RPBE gives a (010) slab of pyrite palladium diselenide (12.5 Å thick) a work function of 4.71 eV. As measured, PdSe2 (puckered pentagonal layered, Pbca) has a work function of 4.88 eV (film, 20 layers, Kelvin probe force microscopy).
PBEsol predicts that a (11-20) slab of C1 Ge1 Si1 Sn1 (No. 156) (5.6 Å thick) has a work function of 4.96 eV.
PBE predicts that a (100) slab of orthorhombic palladium monosilicide (5.6 Å thick) has a work function of 4.93 eV.
r2SCAN+rVV10 predicts that the (010) surface of Mo3Al (Immm) (8.8 Å film) has a work function of 4.88 eV.
PBEsol gives a (100) slab of Au1 Pb2 Sn2 (No. 41) (13.9 Å thick) a work function of 3.82 eV.
RPBE predicts that a (0001) slab of Ga1 Mo1 Si1 (No. 153) (13.2 Å thick) has a work function of 3.99 eV.
r2SCAN+SOC gives a (010) slab of Pd1 Pt1 Si2 (No. 26) (6.0 Å thick) a work function of 4.99 eV.
HSE06 predicts that a nanosheet of S8 Se3 Te5 Zr8 (remark: doubtful: the step to a band edge, which was taken from another method's bands, may not hold here) has a work function of 4.93 eV.
PBE gives the (110) surface of Zr2OsCu (P4/mmm) (9.2 Å film) a work function of 3.96 eV.
PBE predicts that a (100) slab of Li2 Mg1 (No. 63) (4.9 Å thick) has a work function of 2.75 eV.
LDA predicts that a (111) slab of atokite (Pd3Sn) (11.5 Å thick) has a work function of 5.06 eV.
PBEsol predicts that a (100) slab of niobium monoarsenide (No. 109) (6.9 Å thick) has a work function of 4.63 eV.
PBEsol predicts that a (010) slab of C1 Hf2 N3 V2 (No. 12) (7.7 Å thick) has a work function of 3.72 eV.
LDA gives a thin film exposing the (110) face of Ru1 Ti1 (~9 Å thick, outermost Ru replaced by Rh) a work function of 4.75 eV.
PBEsol predicts that the (110) surface of Cr (Im-3m) (10.0 Å film) (remark: doubtful) has a work function of 4.92 eV. As measured, Cr (Im-3m) has a work function of 4.6 eV (average value).
RPBE predicts that a neutral Sb vacancy (next to 1 S and 5 Te) in a sheet of Sb4S3Te3 (20-atom cell) (remark: doubtful) has a work function of 5.62 eV.
PBE predicts that the (10-10) surface of NiPt (R-3m) (5.5 Å film) has a work function of 5.10 eV.
PBE gives a (110) slab of Ge2 Si2 Ti1 W1 (No. 22) (4.1 Å thick) a work function of 4.21 eV.
PBEsol predicts that a (110) slab of δ-hafnium(III) nitride (6.4 Å thick) has a work function of 3.51 eV. In experiments on HfN (Fm-3m), the work function is 3.7 eV.
r2SCAN gives the (11-20) surface of AlTaCSi (R3m) (4.6 Å film) a work function of 4.10 eV.
PBE predicts that Re at the Mo position in a sheet of moly disulfide (14.3% Re doping) has a work function of 4.00 eV.
PBE gives a thin film exposing the (100) face of titanium monosilicide (with a thickness of about 7 Å) a work function of 3.92 eV.
rev-vdW-DF2 gives a thin film exposing the (110) face of actinium (with a thickness of about 10 Å) a work function of 2.99 eV.
PBEsol predicts that a (11-20) slab of As1 P1 Ta2 (No. 187) (10.0 Å thick) has a work function of 4.28 eV.
PBEsol predicts that a (0001) slab of Co3 Ru1 (No. 194) (6.0 Å thick) has a work function of 5.12 eV.
PBE predicts that a (001) slab of Hf1 N3 Zr2 (No. 71) (14.4 Å thick) has a work function of 2.75 eV.
PBE gives a (101) slab of dizirconium silicide (No. 140) (10.3 Å thick) a work function of 3.31 eV.
WC predicts that a (010) slab of Ge2 Si2 V1 W1 (No. 65) (16.1 Å thick) has a work function of 4.42 eV.
PBEsol predicts that a (100) slab of Ni5 Pt1 (No. 12) (6.1 Å thick) has a work function of 5.20 eV.
r2SCAN gives a (010) slab of Ni3 Te2 (No. 11) (7.5 Å thick) a work function of 4.74 eV.
PBEsol gives a (110) slab of body-centered cubic gold (6.9 Å thick) a work function of 5.32 eV. Experimentally, Au (fcc, (110) 1x2 reconstructed, Fm-3m) has a work function of 5.28 eV ((110) face, UPS secondary electron cut-off).
vdW-DF-cx predicts that a (001) slab of pyrite iridium ditelluride (6.5 Å thick) has a work function of 4.65 eV. Experimentally, IrTe2 (P-3m1) has a work function of 5.3 eV (single crystal, (001) face, 298 K, photoemission secondary-electron edge).